compound & symmetry & case & method & volume [Å3/atom] & expt. \\
\hline
cubic AlAs & - & under biaxial strain of -0.75% in the (110) plane & TM & 22.4 & unstrained AlAs (F-43m): volume 22.67 Å³/atom (diffraction) \\
Hg3ZnSeS2Te & Cm & - & PBEsol & 26.6 & - \\